Simulation summary

- BaAl(BO₃)F₂ (BABF) [P6̄2c, no. 190], (0001) facet, terminated by AlBO₃ over F, from the bulk band edges: HSE06 ionisation energy 8.96 eV
- AgIrF₆ (011̄2) surface [R3̄, no. 148], terminated by F over 2 F, from the bulk band edges: r²SCAN ionisation energy 7.45 eV
- Ba₂HfSnO₆ (311) surface [Fm3̄m, no. 225], terminated by a half-occupied layer of Sn over BaO₃, from the bulk band edges: HSE06 ionisation energy 6.46 eV
- AgTi₄(PO₄)₆ (100) surface [P1̄, no. 2], terminated by O (out of AgO₂) over O, from the bulk band edges: r²SCAN ionisation energy 8.35 eV
- elpasolite CABB (100) surface, terminated by a half-occupied layer of Cs₂Br₂ over AgBiBr₄, from the bulk band edges: HSE06 ionisation energy 5.06 eV; vs expt.: Cs2AgBiBr6 (cubic double perovskite, Fm-3m): ionisation energy = 5.75 eV (film, UPS)
- CaMnGe (001) surface [P4/nmm, no. 129], terminated by Ca over Ge, from the bulk band edges: r²SCAN ionisation energy 2.26 eV
- pyrite-type stannic oxide (111) surface, terminated by 3 O over Sn₄O₂, from the bulk band edges: r²SCAN ionisation energy 8.41 eV; vs expt.: SnO2 (P42/mnm): ionisation energy = 8.6 eV
- NZP-type BaTi₄(PO₄)₆ (101̄1) surface, terminated by O over O, PO₂ and Ti, from the bulk band edges: r²SCAN ionisation energy 10.26 eV
- HgC4N3H5Cl2 [P21/m], (011) surface, ending in H over NH2, HCl (out of HCl2) and C3N, from the bulk band edges: r2SCAN+rVV10 ionisation energy 5.89 eV
- Ho(TeO₃)Cl (101) surface [Pnma, no. 62], terminated by O over Te and Cl, from the bulk band edges: HSE06 (remark: 4f levels left out) ionisation energy 8.13 eV
- niningerite (magnesium sulphide), (100) facet, terminated by MgS over MgS, from the bulk band edges: HSE06 ionisation energy 5.98 eV
- BaNbF₇ (010) surface [P2₁/m, no. 11], terminated by F over F and BaNbF₃, from the bulk band edges: HSE06 ionisation energy 10.68 eV
- CsCu₂Br₃ (010) surface [Cmcm, no. 63], terminated by a half-occupied layer of Cu over 2 Br, from the bulk band edges: r2SCAN+rVV10 ionisation energy 5.15 eV
- Ge2SeS [P21/m], (001) surface, ending in Ge over S, from the bulk band edges: HSE06 ionisation energy 5.01 eV; vs expt.: Ge2SeS (alloy, Pnma): ionisation energy = 5.6 eV (XPS)
- GdFeO3-type YTiO₃ (100) surface, terminated by 2 O over Y, from the bulk band edges: HSE06 ionisation energy 3.71 eV
- Y4N2Te3 [P21/c], (001) surface, ending in Te over 2 Te, from the bulk band edges: HSE06 ionisation energy 5.58 eV